compound  space group  case  theory  remark  result  observed
Ba3MgTaNbO9  P3m1  gap: HSE06, wavelength: 589, thickness: 500  an independent-particle absorption spectrum (r2SCAN, shifted to HSE06's gap)  -  computed offset of the absorption edge above Eg 0.36 eV; real refractive index (589 nm) 2.11; birefringence (λ = 589 nm) 0.023  -
Ca-Mg-Ir compound CaMg4Ir  Pmma  (100) slab  DFT-r2SCAN  -  E_vac − EF 3.18 eV  -
Ag2CdSiS4  Pc  -  DFT-HSE06  -  computed direct band gap 2.66 eV  Ag2CdSiS4 (Pmn21): band gap 2.56 eV (powder, diffuse reflectance)
B19 MgCd  -  -  r2SCAN+rVV10, from the Fermi surface  -  ⟨ωp⟩ 6.71 eV  -
willemite (Zn2SiO4)  -  -  DFT-HSE06  -  computed band-gap energy 4.83 eV  band gap 5.4 eV (willemite)
La-Al compound La2Al7  P-3m1  -  DFT-r2SCAN  -  rigidity modulus 48 GPa; elastic modulus (E) 117 GPa  -
Sc3GaO6  Ia-3  -  DFT-r2SCAN  -  mass per unit volume 4.38 g/cc; E_compound − E_competing phases 45 meV atom⁻¹; cohesive energy (E_coh) 6.57 eV/atom  -
Li-Ga compound Li2Ga7  Cm  -  G0W0 with spin-orbit coupling  -  computed band-gap energy 0.29 eV  -
Ag2HgSnTe3S(11-1) surface  Cm  -  r2SCAN+rVV10  -  γ_surf 0.40 J m-2  -
Ba2FeO3Br  P4/nmm  -  Meep, on r2SCAN+U+rVV10 with the gap of HSE06  -  wire-grid polarisation extinction ratio for 248 nm light 13.6 dB; wire-grid transmission for the passed polarisation at 248 nm 62 %  -
K2SnTe2  Cmc21  -  r2SCAN+rVV10  -  conduction-band effective mass 0.47 m₀  -
BaSbF5  Pbcm  -  r2SCAN+rVV10  -  volume per atom 17.0 Å³/atom  volume 17.44 Å³/atom (diffraction)
Sc4GeSe2  Cmcm  -  DFT-r2SCAN  -  rigidity modulus 40 GPa; elastic modulus (E) 103 GPa  -
InTe-II  -  -  Meep, on r2SCAN  -  wire-grid polarisation extinction ratio for 193 nm light 13.4 dB; wire-grid transmission for the passed polarisation at 193 nm 25 %  -
SmBiO4  I41/a  -  DFT-HSE06  -  mass per unit volume 8.49 g/cc; E_compound − E_competing phases 14 meV atom⁻¹  -
tetragonal rutile SnO2(110) surface  -  -  r2SCAN+rVV10  -  γ_surf 1.57 J m-2  -
yttrium aluminum nitride (YAl3N4)  Cm  -  DD-RSH-CAM with spin-orbit coupling  -  computed smallest vertical gap relative to the band gap Eg, both from DD-RSH-CAM 0.57 eV  -
Aurivillius-phase BaBi2Nb2O9  -  -  HSEsol  -  formation energy per atom -2.35 eV/atom  -
BeGeAs2  I-42d  -  HSEsol  without LO-TO splitting  maximum zone-center phonon frequency (no LO-TO splitting) 565 cm-1  -
Ca2FeO3Cl  P4/nmm  -  DFT-r2SCAN  -  net magnetic moment μ 0.00 μ_B/atom  -
OsAl  Pm-3m  (110) surface  DFT-r2SCAN  -  E_vac − EF 4.90 eV  -
K4Si23  Pm-3n  -  r2SCAN, Reuss's bound at 300 K  -  r2SCAN-calculated K_Reuss at 300 K 76.5 GPa  bulk modulus 86 GPa (clathrate, 298 K, XRD)
ZnAlSbTe  Pmn21  -  r2SCANh  -  computed band-gap energy 2.31 eV  -
Sc2SnC MAX phase  -  -  DFT-r2SCAN  -  formation energy per atom -0.79 eV/atom  -
indium aluminum phosphide (InAlP2)  P-4m2  -  DFT-HSE06  -  computed band-gap energy 2.27 eV  In0.5Al0.5P (zincblende random alloy, F-43m): smallest direct gap 2.6 eV (film, low-temperature optical absorption)
La3NiSi3  Imm2  -  time-dependent r2SCAN  -  energy loss at the strongest EEL peak by time-dependent density functional theory 14.2 eV  -
bct Sn  I4/mmm  -  DFT-r2SCAN  -  volume per atom 27.3 Å³/atom  volume 29.51 Å³/atom (diffraction)
L12 YbIn3(111) surface  -  -  DFT-r2SCAN  -  γ_surf 0.78 J m-2  -
InTa3O9  P21/m  -  BSE on r2SCAN  -  O K-edge linear dichroism 2.37 Mb; energy of the first O K-edge peak below the conduction band minimum (BSE) 0.4 eV  -
CaY2Ge4O12  Cmme  -  DFT-HSE06  -  computed direct band gap 5.27 eV  -
Y-Cu-In compound YCuIn2  I4/mmm  -  r2SCAN with the coupling to phonons  -  Sommerfeld constant γ from r2SCAN 3.27 mJ/(mol K²)  -
Cd2SnSiN4  Pmn21  -  DFT-r2SCAN  -  bulk elastic modulus 157 GPa  -